cubic manganese indium carbide (Mn3InC) (Pm-3m), alternating spin-up and spin-down (111) planes / PW91 / density of states within about 0.4 eV of the Fermi level 0.873 states/eV per atom / largest spin moment on one atom 1.804 μB
β-TeO3, (0001)-plane biaxial strain: -1.5% / GGA-PBEsol / static dielectric constant 14.2
rhombohedral scandium indium nitride (Sc3In2N5) (R-3m), (0001)-plane biaxial strain: +1.2% / GGA-PBEsol / mean electron effective mass 0.62 m_e
tetragonal niobium arsenide (NbAs) (I41md) / GGA-PBEsol / elastic constant C44 77.01 GPa / Poisson's ratio (Hill average) 0.283 / longitudinal speed of sound in a polycrystal 6.077 km/s / transverse speed of sound in a polycrystal 3.344 km/s / elastic Debye temperature 429.0 K; vs measured: Debye temperature 450 K (Weyl semimetal phase, single crystal, calorimetric, thermal relaxation calorimetry)
Ruddlesden–Popper Sr3Ti2O7, -1.6% [110] uniaxial strain / LAK / mean electron effective mass 0.68 m_e
orthorhombic calcium tin oxide (Ca3Sn2O7) (Cmcm) / MACE-MPA-0 (machine-learned potential) / volume 13.6 Å³/atom
TaNbC (P3m1) / GGA-PBEsol / density of states within about 0.2 eV of the Fermi level 0.304 states/eV per atom / mean Fermi velocity 3.191 10⁵ m/s
LaYAl2O6 (P-3m1), on the lattice of LaScAl2O6 / GGA-PBEsol / hole mass (harmonic mean over directions) 1.619 m_e
copper tin oxide (CuSnO2), sheet, ε_biax = +2.4% in plane / r²SCAN (remark: doubtful) / work function 5.31 eV
NaLuCo6O8 (R-3) / r²SCAN / calculated gap between filled and empty bands at the mesh's k-points, which can be wider than the band gap (0 if under 0.1 eV) 0.43 eV
cuprite (Cu2O) / vdW-DF-cx (remark: without LO-TO splitting) / highest zone-center phonon frequency 648 cm-1; vs measured: highest zone-centre phonon 605 cm⁻¹ (cuprite, single crystal, infrared reflectance with Kramers-Kronig transformation)
2H-WSe2, +1.5% shear, axes [1-100] and [0001] / GGA-PBEsol (remark: doubtful) / mean electron effective mass 0.44 m_e
rhombohedral silver tantalum niobium oxide (Ag2TaNbO6) (R3), (11-20)-plane biaxial strain: -2% / PET-OMAD-S+D3(BJ) (machine-learned potential) / energy relative to the unstrained cell 7.440 meV/atom / mean in-plane stress, positive in tension -5.104 GPa
hexagonal TiNbCN (P-6m2) / r²SCAN / formation energy -1.10 eV/atom
rock-salt SnAs / WC / volume 23.3 Å³/atom
orthorhombic rubidium silver nickel oxide (RbAgNiO2) (Cccm) / PBE+U / formation energy -0.85 eV/atom